{"compound": "Cu2CdGeSe2S2", "space_group": "C2", "method": "HSE06", "theoretical band-gap energy [eV]": 1.27}
{"compound": "ordered In0.25Ga0.75N", "space_group": "Pmn21", "method": "an optimally tuned hybrid with spin-orbit coupling", "theoretical band-gap energy [eV]": 2.47, "measured": "In0.25Ga0.75N (alloy, wurtzite, P63mc): band gap = 2.71 eV (film, spectroscopic ellipsometry)"}
{"compound": "Sc2PdB3C3Bi", "space_group": "P-6", "method": "HSE06", "remark": "without spin-orbit coupling", "theoretical band-gap energy [eV]": 0.25}
{"compound": "Ag8SF6", "space_group": "R-3", "method": "HSE06", "theoretical band-gap energy [eV]": 1.09}
{"compound": "Si3P2", "space_group": "C2/m", "method": "HSE06", "theoretical band-gap energy [eV]": 1.87}
{"compound": "stannite-type copper zinc germanium selenide", "method": "HSE06", "theoretical band-gap energy [eV]": 0.81, "measured": "Cu2ZnGeSe4 (I-4): band gap = 1.38 eV (powder, diffuse reflectance)"}
{"compound": "HAsTeO5", "space_group": "P21/c", "method": "HSE06+D3", "theoretical band-gap energy [eV]": 5.04}
{"compound": "3R-copper indium oxide", "method": "r2SCAN+U+rVV10", "theoretical band-gap energy [eV]": 0.96}
{"compound": "MgP2", "space_group": "Pna21", "method": "DD-r2SCANH", "theoretical band-gap energy [eV]": 2.28}
{"compound": "NbSbF10", "space_group": "P-1", "method": "r2SCAN+rVV10", "theoretical band-gap energy [eV]": 5.40}
{"compound": "Th5AlSi2", "space_group": "I4/mcm", "method": "r2SCAN", "theoretical band-gap energy [eV]": 0.00}
{"compound": "(SF3)(BF4) (trifluorosulfonium tetrafluoroborate)", "space_group": "P212121", "method": "HSE06", "theoretical band-gap energy [eV]": 7.52}